First-principles data

PBEsol predicts that monoclinic V₅Se₃S (space group Cm) has a volume per atom of 14.9 Å3/atom.

rigid-ion Morse (force field) predicts that monoclinic MgZnSi₂O₆ (space group C2/c) has a volume per atom of 11.1 Å3/atom.

r2SCAN+D3(BJ) gives monoclinic Nb₂Mo₃S₇Se₃ (space group Cm) a volume per atom of 19.2 Å3/atom.

r²SCAN gives hexagonal CaLaPd₄Ga₂ (space group P6̄m2) a volume per atom of 20.0 Å3/atom.

SCAN+rVV10 predicts that LiAgHgBr4 (space group I-4) has a volume per atom of 29.1 Å3/atom.

MACE-MPA-0 (machine-learned potential) gives trigonal Sr₆Pt₂Pd (space group P3̄1m) a volume per atom of 39.0 Å3/atom.

r²SCAN predicts that orthorhombic LaPdGaAl₂ (space group Imm2) has a volume per atom of 20.3 Å3/atom.

PET-OMAD-S (machine-learned potential) predicts that hexagonal Mg₃Y₃AuCu₂ (space group P6̄2m) has a volume per atom of 21.2 Å3/atom.

MACE-MPA-0 (machine-learned potential) predicts that In4Al2B2Sb7As (space group Imm2) has a volume per atom of 29.0 Å3/atom.

r2SCAN+D4 predicts that trigonal Sr₂CN₂F₂ (space group P3̄m1) has a volume per atom of 16.7 Å3/atom.

r²SCAN gives tetragonal Mn₈Co (space group I4/mmm) (remark: not the ground state; doubtful) a volume per atom of 10.4 Å3/atom.

r²SCAN predicts that monoclinic ScWN₃ (space group P2₁/m) has a volume per atom of 14.0 Å3/atom.

PET-MAD-S 1.6 (machine-learned potential) predicts that orthorhombic Mg₅STe₄ (space group Imm2) has a volume per atom of 31.2 Å3/atom.

PBEsol predicts that orthorhombic Au₃Sn (space group Cmcm) has a volume per atom of 19.5 Å3/atom.

PET-OMAD-S+D3(BJ) (machine-learned potential) gives orthorhombic Mg₂GaBiN₄ (space group Pmc2₁) a volume per atom of 13.3 Å3/atom.

PET-MAD-S 1.6 (machine-learned potential) gives tetragonal Ag₄Cu (space group P4/mmm) a volume per atom of 16.2 Å3/atom.

PBEsol predicts that NaAgIn2Te4 (space group I-42m) has a volume per atom of 34.9 Å3/atom.

HSE06+D3 gives tetragonal Sr₂ZnO₂I₂ (space group I4/mmm) a volume per atom of 24.0 Å3/atom.

optB88-vdW gives Rb2GeClIBr2 (space group Immm) a volume per atom of 37.9 Å3/atom.

HSE06 predicts that orthorhombic Cs₂PtI₂Br₂ (space group Pmm2) has a volume per atom of 48.1 Å3/atom.

PBEsol gives cubic Ta₃Pd (space group Pm3̄n) a volume per atom of 16.9 Å3/atom.

HSE06 predicts that BaSrScTiO6 (space group F-43m) has a volume per atom of 13.2 Å3/atom.

SevenNet-l3i5+D3(BJ) (machine-learned potential) predicts that monoclinic SbSe₂ (space group C2/m) has a volume per atom of 26.6 Å3/atom.

PBEsol gives HfFeGe (space group I4/mmm) a volume per atom of 15.3 Å3/atom.

r²SCAN gives tetragonal Pt₂NiPdGe₂ (space group P4̄m2) a volume per atom of 14.5 Å3/atom.

SevenNet-l3i5 (machine-learned potential) gives tetragonal LaNiSiN (space group P4/nmm) a volume per atom of 15.5 Å3/atom.

LDA predicts that tetragonal RbCaF₃ (space group P4/mbm) has a volume per atom of 16.3 Å3/atom. Measurements on RbCaF3 (Pm-3m) find a volume of 17.56 Å³/atom (diffraction).

PET-OMat-S+D3(BJ) (machine-learned potential) predicts that arsenopyrite-type RhSb₂ has a volume per atom of 21.7 Å3/atom. Measurements on RhSb2 (P21/c) find a volume of 21.58 Å³/atom (diffraction).

SevenNet-0 (machine-learned potential) gives GdIr2Si2 (space group I4/mmm) (remark: not the ground state) a volume per atom of 16.8 Å3/atom.

PET-OMat-S (machine-learned potential) gives trigonal Mn₂Fe₃Al₄ (space group P3̄m1) a volume per atom of 12.5 Å3/atom.

r²SCAN gives monoclinic Zr₅SeS₃ (space group Cm) a volume per atom of 20.9 Å3/atom.

MACE-MPA-0+D3(BJ) (machine-learned potential) predicts that triclinic MgZn₂CdSSeTe₂ (space group P1) has a volume per atom of 26.9 Å3/atom.